Calculated properties

Q: What does hybrid DFT (HSE06) give for VPt3 [Fmmm]?
A: The calculated band gap is 0.00 eV.

Task: estimate the BLYP result for Ag3AsO4 [R3c].
Answer: calculated band gap 0.23 eV
As measured, Ag3AsO4 (P-43n) has a band gap of 1.55 eV (powder, diffuse reflectance).